Simulation summary

## monoclinic Cs₂AsBrCl₄ (Cm)
r2SCAN+rVV10 results
volume: 34.3 Å³/atom

## alpha-PtO₂ (P6₃mc)
optB86b-vdW results
net magnetization: 0.00 Bohr magnetons per atom

## monoclinic HgTi₂N₂Cl₄ (Pc)
r2SCAN+rVV10 results
volume: 20.1 Å³/atom

## orthorhombic K₃Cu₂O₄ (Cmcm)
HSE06 results
formation enthalpy: -1.04 eV/atom

## ThO2 (Fm-3m)
r2SCAN results
volume: 14.7 Å³/atom
experiment: volume 14.57 Å³/atom (diffraction)

## rhombohedral BaSrHg₂O₄ (R3̄m)
HSE06 results
calculated bandgap energy: 4.06 eV

## Pb2SnBr6 (R-3m)
vdW-DF-cx results
formation enthalpy: -0.83 eV/atom

## monoclinic CsBe₃SeI₅ (P2₁)
HSE06 results
calculated bandgap energy: 4.38 eV